Compound & Symmetry & Case & expt. & Theory & Remark & Result \\
\hline
(100) S2SnSr surface & P21/m & 8.4 Å slab & - & HISS & - & electron affinity (EA) 2.8 eV \\
Au2Cu4PdSn5 & P3m1 & substitutional manganese on the copper site (site 1 of 4), on 1 of 12 sublattice sites & - & r2SCAN+rVV10 & - & DOS within ~0.4 eV of E_F 0.401 states/eV per atom; spin polarization P close to the Fermi level -2.27 %; largest single-site spin moment (m_max) 3.610 μB \\
(100) α-Na2O4U surface & - & 5.7 Å slab & - & r2SCAN+D3(BJ) & - & specific surface energy 0.8 J/m² \\
zinc-blende MgTe & - & substitutional tin on the tellurium site, on 1 of 27 sublattice sites & - & PBEsol+D3(BJ) & - & cell spin magnetic moment 2 μB; largest single-site spin moment (m_max) 0.388 μB \\
CdSiN2 & Pna21 & (010) surface, 6.7 Å film & - & GGA-PBEsol & - & calculated VBM–CBM gap 1.5 eV \\
(110) C2Hf3N3Zr2 surface & I4mm & 4.6 Å slab & - & r2SCAN+SOC & - & calculated VBM–CBM gap 0.0 eV \\
Al3GaIn2Sb6 & Pmm2 & neutral antimony-on-aluminum antisite (site 1 of 2), supercell of 48 atoms & - & DD-RSH-CAM & - & calculated largest energy gap near the Fermi level 0.596 eV; calculated energy separation between the highest filled and lowest empty states 0.596 eV \\
(110) Al2RhTa surface & P4/mmm & 16.5 Å slab & - & WC & - & vacuum work function 4.5 eV \\
Au3Y & Pmmn & - & - & AM05 & - & DOS within ~0.4 eV of E_F 0.366 states/eV per atom \\
CaTi2O4-type Al2MgO4 & - & substitutional carbon on the oxygen site (next to 3 Al), 2.5% C doping & - & DD-RSH-CAM & - & calculated largest energy gap near the Fermi level 4.582 eV; calculated energy separation between the highest filled and lowest empty states 4.582 eV; cell spin magnetic moment 2 μB; largest single-site spin moment (m_max) 1.101 μB \\
Cs2AuAs & Cmcm & neutral As vacancy, 32-atom cell & - & DD-RSH-CAM & doubtful & cell spin magnetic moment 1 μB \\
AgAl4Cu2 & I4mm & substitutional zinc on the copper site (next to 8 Al and 4 Cu), on 1 of 10 sublattice sites & - & r2SCAN+rVV10 & - & energy of substitution 0.4 eV \\
AlB2-type YB2 & P6/mmm & Ta substituting for Y, 1 in 8 & - & mBEEF & - & DOS within ~0.4 eV of E_F 0.230 states/eV per atom \\
LaZnGa3 & I4mm & neutral Zn interstitial, 25-atom cell & - & HSE06 & - & DOS within ~0.4 eV of E_F 0.249 states/eV per atom \\
(010) AgIn5 surface & Cmmm & 19.6 Å slab & - & LDA & - & vacuum work function 4.3 eV \\
Ba3Sr3Ca8 & P-1 & neutral Ca vacancy (next to 4 Ba, 6 Ca and 2 Sr), 28-atom cell & - & r2SCAN+rVV10 & - & DOS within ~0.4 eV of E_F 1.273 states/eV per atom \\
GaIr2Zn & P4/mmm & - & - & HSE06 & - & DOS within ~0.2 eV of E_F 0.181 states/eV per atom; mean magnitude of the group velocity on the Fermi surface 11.61 10⁵ m/s \\
TaWO4 & - & (100) film, about 8 Å thick ({001} on the underlying tetragonal axes), with Ru for the outermost Ta & - & GGA-PBEsol & - & vacuum work function 3.9 eV \\
BSc6Se5 & C2/m & substitutional bromine on the selenium site (site 3 of 3), on 1 of 15 sublattice sites & - & LDA & doubtful: it includes the strain energy of another functional's geometry & energy of substitution 0.8 eV \\
Rb4CuSi2O7 & P-1 & neutral O vacancy (site 3 of 4), 28-atom cell & - & r2SCAN+D4 & doubtful & calculated largest energy gap near the Fermi level 1.335 eV \\
(100) B2CY surface & Pbam & 10.0 Å slab & - & r2SCAN+D3(BJ) & - & DOS within ~0.2 eV of E_F 0.195 states/eV per atom \\
(010) AsCs2Tl surface & Amm2 & 11.2 Å slab & - & r²SCAN & - & specific surface energy 0.3 J/m² \\
(001) Hf6MnZn5 surface & Immm & 6.8 Å slab & - & SevenNet-l3i5 (machine-learned potential) & - & specific surface energy 1.1 J/m² \\
(11-20) AgBaZn2 surface & R3m & 11.2 Å slab & - & GGA-PBEsol & - & DOS within ~0.2 eV of E_F 0.680 states/eV per atom \\
Zr4PtGa & I422 & (100) surface, 13.3 Å film & - & mBEEF & doubtful: it includes the strain energy of another functional's geometry & specific surface energy 1.9 J/m² \\
CuGdO2 & R-3m & - & - & HSE06 & - & largest single-site spin moment (m_max) 6.930 μB \\
(100) Al3Ir surface & Pnma & 10.6 Å slab & - & HSE06 & - & vacuum work function 5.0 eV \\
CuRb2S4V & Fddd & - & volume = 26.55 Å³/atom (293 K, diffraction) & GGA-PBEsol & - & average volume per atom 26 A^3/atom \\
ordered Hf0.5Zr0.5S1.5Se0.5 & C2/m & nanosheet, 1 monolayer & - & WC & - & electron affinity (EA) 5.3 eV \\
Hf3V & Fm-3m & - & - & GGA-PBEsol & - & DOS within ~0.4 eV of E_F 1.562 states/eV per atom; spin polarization P close to the Fermi level -13.38 %; largest single-site spin moment (m_max) 1.617 μB \\
KNaS & Pnma & substitutional iodine on the sulfur site, on 1 of 8 sublattice sites & - & r²SCAN & - & unit-cell edge length a 8.015 Å; unit-cell parameter b 4.714 Å; c 8.620 Å; average of the 9 shortest interatomic distances from the doping site 3.402 Å; volume change per atom 8.842 % \\
Cl2Cs2F4Pt & I4/mmm & substitutional potassium on the cesium site, on 1 of 8 sublattice sites & - & MACE-MPA-0+D3(BJ) (machine-learned potential) & - & energy of substitution 0.3 eV \\